DFT results

Within HSE06+D3, YbCl2 (space group Pbca) is found to have a theoretical lowest direct bandgap of 3.55 eV. CeOs4P12 (space group Im-3) was studied in r2SCAN, corrected for spin-orbit coupling, where its formation enthalpy equals -0.7 eV per atom. Within r2SCAN+rVV10, 3C-SiC is found to have a polycrystalline shear modulus G of 203 GPa, a Young's modulus of a randomly oriented polycrystal of 470 GPa, an isotropic Poisson's ratio of 0.158, a C11 of 414 GPa, a C12 of 137 GPa and a C13 of 137 GPa. When it is measured, the shear modulus is 168.3 GPa (β, cubic), the Young's modulus is 400 GPa (β, ceramic), the Poisson's ratio is 0.14 (3C (β)), the C11 is 390 GPa (cubic) and the C12 is 142 GPa (zinc blende (3C, beta), quoted earlier experiment). rhombohedral TiF3 was studied in vdW-DF-cx, where its length of lattice vector a equals 5.532 Å and its length of lattice vector c equals 13.568 Å. As measured, it has a = 5.426, c = 13.634 Å (VF3 type). Within SCAN, Pb2NbO2(SeO3)2Cl (space group P21) is found to have a formation enthalpy of -1.6 eV per atom. Within MACE-MPA-0 (a learned potential that was trained on PBE), at its own relaxed structure and not DFT's, Li2B4O7 (space group I41cd) is found to have a formation enthalpy of -2.4 eV per atom. In experiments on Li2B4O7 (I41cd), the formation enthalpy is -804 kcal/mol (298 K). Within G0W0@HSE06, BiSeI (space group Pnma) (on the r2SCAN+rVV10 structure) is found to have a theoretical lowest direct bandgap of 2.48 eV. In the lab, BiSeI (Pnma) shows a smallest direct gap of 1.39 eV (film, room-temperature photoluminescence peak). B2 CsAu was studied in rVV10, where its formation enthalpy equals -0.5 eV per atom. Within r2SCANh, A15 Cr3Si (remark: in its own antiferromagnetic order) is found to have a magnetic moment of 0.0 μ_B/atom. Within PBE+D3, corundum-type Mg4Ta2O9 (remark: without LO-TO splitting) is found to have a highest-frequency Γ mode without LO–TO splitting of 800 1/cm. In experiments on it, the highest zone-centre phonon is 823 cm⁻¹ (powder, 84 K, Raman scattering). Within PBEsol, YAG (Y3Al5O12) is found to have a volume of 11 A^3/atom. As measured, Y3Al5O12 (Ia-3d) has a volume of 10.80 Å³/atom (293 K, diffraction). Within revPBE, Eu2W3O12 (space group C2/c) is found to have a length of lattice vector a of 7.912 Å, a unit-cell parameter b of 11.876 Å, a length of lattice vector c of 11.772 Å and an interaxial angle β of 110.15 °. CsCl-type LuIr was studied in r2SCAN, where its volume equals 19 A^3/atom. In the lab, it shows a volume of 18.46 Å³/atom (diffraction). CuCd(SeO3)2 (space group P21/c) was studied in BLYP (remark: it relaxed far from the starting structure), where its formation enthalpy equals -0.8 eV per atom. Within HSE06, BaCrO4 (space group Pnma) is found to have a length of lattice vector a of 9.081 Å, a unit-cell parameter b of 5.608 Å and a length of lattice vector c of 7.354 Å. Experimentally, BaCrO4 (Pnma) has a = 9.117, b = 5.526, c = 7.335 Å (powder X-ray diffraction at ambient conditions, on the paper's own axes). Within revTPSS, SrMn2As2 (space group P-3m1) is found to have a spin moment per Mn atom of 3.66 μB. Experimentally, it has an ordered moment of 3.6 μB (for Mn, give or take 0.2, at 5 K, by neutron diffraction, on a single crystal). Within revTPSS, ReSi (space group P213) is found to have a length of lattice vector a of 4.749 Å. In the lab, it shows a = 4.775 Å (powder). MnGeO3 (space group Pbca) was studied in HSE06, where its spin moment per Mn atom equals 4.22 μB. Measurements on it find an ordered moment of 4.37 μB (orthorhombic, for Mn, 1.1 K, Mn I site). Within AM05, HgF (space group I4/mmm) is found to have a length of lattice vector a of 3.802 Å and a length of lattice vector c of 10.800 Å. Measurements on HgF (I4/mmm) find a = 3.673, c = 10.884 Å. Ti3SiC2 (space group P63/mmc) was studied in RPBE, where its formation enthalpy equals -0.8 eV per atom. CsSbSe2 (space group P21/c) was studied in BEEF-vdW, where its formation enthalpy equals -0.8 eV per atom. Within rev-vdW-DF2, LaCoGe3 (space group I4mm) is found to have a length of lattice vector a of 4.346 Å and a length of lattice vector c of 9.856 Å. When LaCoGe3 (I4mm) is measured, a = 4.351, c = 9.872 Å (tetragonal BaNiSn3 type, 300 K, powder X-ray diffraction). rock-salt NaF (space group Fm-3m) was studied in PBE+D3 (remark: of the electrons alone, at long wavelengths), where its RI equals 1.37 and its linear birefringence equals 0.000. Measurements on NaF (Fm-3m) find a refractive index of 1.326 (single crystal, average index). Within MS2, AlB2-type ScB2 (space group P6/mmm) is found to have a volume of 10 A^3/atom. Measurements on it find a volume of 10.08 Å³/atom (diffraction).